Calculated properties

When monoclinic CuAlSe₂ [Cm] (same cell size and shape as CuAlS₂) is calculated with HSE, the computed direct gap Eg,dir is 0.837 eV. Experimentally, unstrained CuAlSe2 (chalcopyrite, I-42d) has a band gap of 2.67 eV.
We ran HSE on orthorhombic IrCoRhAl₄ [Amm2] ((001)-plane biaxial strain: +2%, cell clamped out of plane) and found that its computed band gap is 0.00 eV.
We ran MACE-MPA-0 (machine-learned potential) on InBAl2N4 [P3m1] and found that its E_f is -0.61 eV per atom.
When monoclinic ScVTa₂O₈ [P2] (ε_biax = +1.5% in the (001) plane) is calculated with r²SCAN, the computed band gap is 0.74 eV.
We ran rVV10 on C14H14N4O6 [P-1] (remark: doubtful: the cell isn't fully relaxed) and found that its average volume per atom is 8.8 A^3/atom. Experiment gives it a volume of 9.58 Å³/atom (150 K, diffraction).
When tetragonal CaLaFe₄Pb₄ [P4/mmm] is calculated with HSE, the E_f is 0.00 eV per atom.
When hexagonal MgMoN₂ [P6₃/mmc] (ε_[11-20] = +0.5%, uniaxial) is calculated with HSE, the mean lateral strain ε_lat is -0.096 %.
We ran SevenNet-0 (machine-learned potential) on cubic LaPd₄Zn [F-43m] and found that its G_Hill is 14.90 GPa, its VRH-averaged elastic modulus E is 42.98 GPa, its total energy with respect to the Cmmm structure is 103.7 meV atom⁻¹, its Poisson's ratio (Hill) is 0.443, its longitudinal wave velocity of the polycrystalline aggregate is 3.911 km/s and its S-wave velocity of the polycrystalline material is 1.256 km/s.
When trigonal SnPt₃Te₈ [P-3m1] is calculated with MACE-MPA-0 (machine-learned potential), the average volume per atom is 27.0 A^3/atom.
We ran HSE06+D3 on AgTlBr2Cl2 [Cm] and found that its mass density is 5.329 g cm⁻³, its nearest-neighbor distance averaged over all atoms is 2.639 angstrom, its unit cell dimension a is 13.70 angstrom, its cell length b is 4.055 angstrom, its lattice parameter c is 6.921 angstrom and its conventional-cell β is 118.3 deg.
When cubic Co₈Fe₄GaSi₃ [Pm-3m] is calculated with r2SCAN-L, the DOS within ~0.4 eV of EF is 0.661 states/eV per atom, the spin polarization ratio near the Fermi energy is -46.37 % and the largest local spin magnetic moment μ_spin is 2.929 μB.
When orthorhombic Hf₃NbCN₂ [Imm2] is calculated with r²SCAN, the unit cell dimension a is 4.436 angstrom, the cell length b is 4.552 angstrom, the lattice parameter c is 9.103 angstrom, the mass density is 12.07 g cm⁻³, the nearest-neighbor distance averaged over all atoms is 2.201 angstrom and the shortest center-to-vertex distance in the C coordination polyhedron is 2.223 angstrom.
We ran PET-OMat-S (machine-learned potential) on orthorhombic B₂Al₂AsSb₃ [Fmm2] (remark: without LO-TO splitting) and found that its highest-frequency Γ mode without LO–TO splitting is 525 1/cm.
We ran HSE on NiAs-type MgTe [P63/mmc] (+1.5% biaxial strain in the (0001) plane) and found that its unit cell dimension a is 4.259 angstrom, its lattice parameter c is 6.774 angstrom, its mass density is 4.741 g cm⁻³, its nearest-neighbor distance averaged over all atoms is 2.986 angstrom, its shortest center-to-vertex distance in the Te coordination polyhedron is 2.986 angstrom and its longest Te–neighbour distance in the first coordination sphere is 2.986 angstrom. Measurements on unstrained MgTe (wurtzite, P63mc) find a density of 3.85 g/cm³.
We ran GGA-PBEsol on orthorhombic Sr₃LaRuZnO₈ [Amm2] and found that its average volume per atom is 13.6 A^3/atom.
We ran r²SCAN on tetragonal NbTe₄ [P4/mcc] (+2.25% [001] uniaxial strain, lateral dimensions fixed) and found that its E_strained − E_unstrained is 4.189 meV atom⁻¹ and its longitudinal stress in uniaxial tension (+) or compression (−) is 1.983 GPa.